Simulation summary

RuZn₈Si₇Sb₁₆ (space group I4̄) by HSEsol -> volume 26.7 Å³ per atom
Hf₃Se₂ (space group I4/mmm) by r²SCAN -> volume 21.9 Å³ per atom
La2Si5 (space group Cmmm) by r²SCAN+rVV10 -> volume 21.8 Å³ per atom
monocalcium aluminate (space group P2₁) by r²SCAN+rVV10 -> volume 12.6 Å³ per atom [experimental value: CaAl2O4 (P21/c): volume = 12.73 Å³/atom (diffraction)]
Ba₂₄W₇O₄₂(SO₆) (space group Fm3̄m) by HSE06 -> volume 16.9 Å³ per atom
Y2Ti2O5S2 (space group I4/mmm) by r²SCAN -> volume 14.8 Å³ per atom
CoRh4 (space group R-3m) by r²SCAN -> volume 13.3 Å³ per atom
Ta₂CCl₂ (space group P3̄m1) by r²SCAN -> volume 17.6 Å³ per atom
GdAl2Ge2 (space group P-3m1) by r²SCAN -> volume 21.0 Å³ per atom
SnSe₅ (space group C2/m) by r²SCAN+rVV10 -> volume 25.3 Å³ per atom
Fe5AlSi4 (space group P21) by r²SCAN -> volume 11.3 Å³ per atom
TiMn₂ Laves phase by r²SCAN -> volume 14.2 Å³ per atom [experimental value: volume = 13.38 Å³/atom (diffraction)]
La₄Te₂Br₃ (space group P3̄m1) by optB86b-vdW -> volume 32.6 Å³ per atom
ScNiCu₂ (space group I4/mmm) by r²SCAN -> volume 13.2 Å³ per atom
Zr₅Te₄ (space group I4/m) by r²SCAN+rVV10 -> volume 25.1 Å³ per atom [experimental value: volume = 24.74 Å³/atom (293 K, diffraction)]
V2O3(OH)2 (space group C2/m) by r²SCAN+rVV10 -> volume 9.4 Å³ per atom
Ga2Ge2O7 (space group P21/c) by HSE06 -> volume 12.0 Å³ per atom
Mn₃₁VN₃₂ (space group I4/mmm) by r²SCAN -> volume 9.2 Å³ per atom
Ca₃MoO₆ (space group P2₁/c) by r²SCAN -> volume 12.8 Å³ per atom
HfTaN₂ (space group Pbcm) by OFR2 -> volume 11.0 Å³ per atom
NaCl-type rhodium monohydride, without spin polarization by r²SCAN -> volume 8.1 Å³ per atom
La2NiTiO6 (space group P21/c) by r²SCAN+U -> volume 12.2 Å³ per atom
Heusler Co₂MnSb by r²SCAN -> volume 13.3 Å³ per atom
ordered Hg₀.₇₅Cd₀.₂₅Te (space group P4̄3m) by HSE06+D3 -> volume 33.4 Å³ per atom